Task: estimate the optB88-vdW result for the (11-20) surface of trigonal ordered InP0.5As0.5 (space group P3m1) (6.3 Å thick).
Answer: valence band maximum below the vacuum level 5.4 eV

Task: estimate the PET-MAD-S 1.6 (machine-learned potential) result for monoclinic SnSi5Ge3C3 (space group Pm).
Answer: bulk modulus 105 GPa

Q: What does DFT (LDA) give for H_i^{×} in cubic VGe3 (space group Pm-3n) (32-atom cell, Ge-rich growth conditions) (remark: doubtful: it includes the strain energy of another functional's geometry)?
A: The formation enthalpy is 0.3 eV.

Task: estimate the PET-OMAD-S (machine-learned potential) result for monoclinic Ta2Nb4N3 (space group C2/m).
Answer: bulk modulus 243 GPa

Task: estimate the DFT (PBEsol) result for diamond-cubic Ge.
Answer: volume 23 Å³/atom
Experimentally, it has a volume of 22.64 Å³/atom (298 K, diffraction).

Q: What does DFT (r2SCAN) give for Mg_Sn in rhombohedral ordered Si0.5Ge0.375Sn0.125 (space group R3m) (site fraction 1/4)?
A: The calculated energy gap between occupied and unoccupied states is 0.000 eV.

Task: estimate the DFT (LDA) result for V_S^{×} in a sheet of ordered InSe0.5S0.5 (simulation box of 36 atoms).
Answer: valence band maximum below the vacuum level 6.0 eV

Task: estimate the MACE-MPA-0 (machine-learned potential) result for tetragonal Li3Si2 (space group P4/mbm).
Answer: formation energy per atom -0.1 eV/atom